Simulation summary

* rock-salt NaCl (Fm-3m): PBEsol atomic volume 22.0 Å^3/atom; vs measured: volume 21.99 Å³/atom (293 K, diffraction)
* YSc2AlN4 (Cccm, No. 66): PET-OMAD-S (machine-learned potential) ΔEf -1.67 eV/atom
* GeSc2SeTe3 (Imm2, No. 44): r2SCAN electron effective mass 0.43 m_0
* BaSrMnWO6 (F-43m, No. 216), at 12 gigapascals: PBEsol (remark: doubtful: the run may have ended in a false, metastable or unconverged electronic or spin state) maximum spin magnetic moment on a single atom 2.906 μB
* Y3Sc2AlN6 (P3m1, No. 156): PET-OMat-S (machine-learned potential) atomic volume 12.6 Å^3/atom
* SrBiS2F (P4/nmm, No. 129): PBE+D3(BJ) (remark: without LO-TO splitting) highest-frequency Γ mode without LO–TO splitting 372 cm^-1
* CsBa (C2/m, No. 12), uniaxially strained by +1% along [010], zero transverse strain: PBEsol theoretical band gap 0.00 eV
* SrMnTiSe4 (Imma, No. 74), (001) biaxial strain, ε = -3%: PBEsol cell parameter a 7.466 Å, unit-cell edge length b 7.672 Å, cell length c 11.85 Å, mass per unit volume 4.957 g/cc, mean distance to the closest neighbouring atom 2.541 Å, smallest first-neighbour distance of titanium 2.516 Å